Computed values

| Compound | Symmetry | Case | Method | Result | expt. |
|---|---|---|---|---|---|
| CN2Nb3 | Amm2 | - | r2SCAN meta-GGA | lowest zone-center optical phonon frequency (negative if imaginary) 179.4 cm⁻¹ | - |
| Cu2GaInTe4 | I-4 | P = 8 GPa | r2SCAN meta-GGA | lowest zone-center optical phonon frequency (negative if imaginary) 39.95 cm⁻¹ | - |
| AuF6Na | R-3 | - | r2SCAN+D3(BJ)-ATM | lowest zone-center optical phonon frequency (negative if imaginary) -46.94 cm⁻¹; average electronic part of the relative permittivity 2.746; zero-frequency electronic refractive index (directional average) 1.657; Δn (ne − no) 0.089 | - |
| PbSe | R-3m | - | rVV10 | lowest zone-center optical phonon frequency (negative if imaginary) 33.09 cm⁻¹ | - |
| V2W3 | R-3m | - | DFT (PBEsol) | lowest zone-center optical phonon frequency (negative if imaginary) 159.7 cm⁻¹; basal-plane ρe-ph at 300 K 5.658 uOhm cm; c-axis resistivity due to electron-phonon scattering at 300 K 6.122 uOhm cm; dimensionless electron–phonon coupling λel-ph 0.213; electron MFP at 300 K 16.39 nm | - |
| BaO2Zn | Cmcm | - | r2SCAN meta-GGA | lowest zone-center optical phonon frequency (negative if imaginary) 82.99 cm⁻¹; average electronic part of the relative permittivity 4.126; zero-frequency electronic refractive index (directional average) 2.031 | - |
| Al2CoCuNi | P3m1 | [0001], [1-100] shear strain component = +3% | r2SCAN meta-GGA | lowest zone-center optical phonon frequency (negative if imaginary) 141.3 cm⁻¹ | - |
| AlGaN2 | Cm | under uniaxial strain of +1.5% in the [100] direction | r2SCAN meta-GGA | lowest zone-center optical phonon frequency (negative if imaginary) 158.8 cm⁻¹; average electronic part of the relative permittivity 4.787; zero-frequency electronic refractive index (directional average) 2.188 | Al0.5Ga0.5N (alloy, P63mc): electronic permittivity = 4.4 (film, in the basal plane, infrared ellipsometry) |
| Co3NiV2 | Cmmm | - | HSE06 hybrid DFT | lowest zone-center optical phonon frequency (negative if imaginary) 103.0 cm⁻¹ | - |
| Ti4Cr4C3N | I4mm | - | MACE-MPA-0 (machine-learned potential) | lowest zone-center optical phonon frequency (negative if imaginary) 166.2 cm⁻¹ | - |
| AsCs2F5O | I4mm | - | DFT (PBEsol) | lowest zone-center optical phonon frequency (negative if imaginary) 55.26 cm⁻¹; average electronic part of the relative permittivity 2.209; zero-frequency electronic refractive index (directional average) 1.486; Δn (ne − no) 0.006 | - |
| SnGe2S5Te | P1 | on the lattice of Hf2SnS5Te | rVV10 | lowest zone-center optical phonon frequency (negative if imaginary) 45.05 cm⁻¹ | - |
| Cu2HgIn2Se5 | Cm | - | GAM | lowest zone-center optical phonon frequency (negative if imaginary) 25.13 cm⁻¹ | - |
| EuOH | R-3m | - | MACE-MPA-0 (machine-learned potential) | lowest zone-center optical phonon frequency (negative if imaginary) 94.84 cm⁻¹ | - |
| Cd2Hg2Se3Te | P3m1 | - | r2SCAN meta-GGA | lowest zone-center optical phonon frequency (negative if imaginary) 18.28 cm⁻¹ | - |
| Ni2Ti | Fd-3m | - | r2SCAN meta-GGA | lowest zone-center optical phonon frequency (negative if imaginary) -31.26 cm⁻¹ | - |
| CrV3 | Fm-3m | - | DFT-LDA | lowest zone-center optical phonon frequency (negative if imaginary) 253.2 cm⁻¹ | - |
| Ag2As3CuSr3 | R32 | P = 2 GPa | r2SCAN meta-GGA | lowest zone-center optical phonon frequency (negative if imaginary) 70.42 cm⁻¹ | - |
| CaN2Sn | P4/nmm | - | DFT (PBEsol) | lowest zone-center optical phonon frequency (negative if imaginary) 48.57 cm⁻¹ | - |
| Nb3Se2Ta | P4mm | (001)-plane biaxial strain: +3% | r2SCAN+D3(BJ) | lowest zone-center optical phonon frequency (negative if imaginary) 52.35 cm⁻¹ | - |
| AgBiI6In2 | R3 | - | AM05 | lowest zone-center optical phonon frequency (negative if imaginary) 24.65 cm⁻¹ | - |
| Ge2Ta2Y | I4/mmm | - | MACE-MPA-0 (machine-learned potential) | lowest zone-center optical phonon frequency (negative if imaginary) 86.22 cm⁻¹ | - |
| Ag2O6PV | C2/m | P = 6 GPa | r2SCAN meta-GGA | lowest zone-center optical phonon frequency (negative if imaginary) 19.92 cm⁻¹; average electronic part of the relative permittivity 4.892; zero-frequency electronic refractive index (directional average) 2.212 | - |
| NbSTe | P3m1 | in the VSTe lattice | r2SCAN+rVV10 | lowest zone-center optical phonon frequency (negative if imaginary) 24.00 cm⁻¹ | - |